Calculated properties

Ti<sub>2</sub>N<sub>2</sub>O (I4/mmm, no. 139) was studied in r2SCAN+rVV10, where its calculated energy band gap equals 1.0 eV.
Within HISS, BiSn<sub>6</sub>Au<sub>3</sub>Sb<sub>2</sub> (C2/m, no. 12) (-1.5% [001] uniaxial strain) is found to have a calculated energy band gap of 0.0 eV.
Within DFT-LDA, MgCaSrPAs (Cmc2<sub>1</sub>, no. 36) (pressurized to 0.5 GPa) is found to have a calculated energy band gap of 0.9 eV.
In experiments on unstrained TaSe2 (P63/mmc), the band gap is 0 eV (a metal, no gap). TaSe<sub>2</sub> (P-6m2, no. 187) (-2% isotropic strain within the (0001) plane) was studied in rVV10, where its calculated energy band gap equals 0.0 eV.